{"compound": "FeSi-type manganese silicide", "method": "GGA-PBE", "atomic volume [Å3/atom]": 11.5, "measured": "volume = 11.84 Å³/atom (diffraction)"}
{"compound": "HfO9Sr3Zr2", "space_group": "P4/mmm, #123", "system": "+1% strain applied along the [001] axis", "method": "PET-OMat-S (machine-learned potential)", "atomic volume [Å3/atom]": 14.5}
{"compound": "ordered Ga0.5Al0.5Sb", "space_group": "P-4m2, #115", "system": "-1% equibiaxial strain in (001)", "method": "PET-OMAD-S (machine-learned potential)", "atomic volume [Å3/atom]": 28.5}
{"compound": "GeMg2O6Si", "space_group": "Cc, #9", "method": "r²SCAN", "atomic volume [Å3/atom]": 11.3}
{"compound": "AuCs2GaI6", "space_group": "P4/mmm, #123", "method": "MACE-MPA-0 (machine-learned potential)", "atomic volume [Å3/atom]": 41.6}
{"compound": "GeMg3O4", "space_group": "Cmmm, #65", "method": "GGA-PBE", "atomic volume [Å3/atom]": 10.7}
{"compound": "wurtzite zinc(II) oxide", "space_group": "P6_3mc, #186", "method": "LDA", "atomic volume [Å3/atom]": 11.4, "measured": "volume = 11.80 Å³/atom (diffraction)"}
{"compound": "AgBr2K", "space_group": "P-3m1, #164", "method": "PBE+D3(BJ)", "atomic volume [Å3/atom]": 28.6}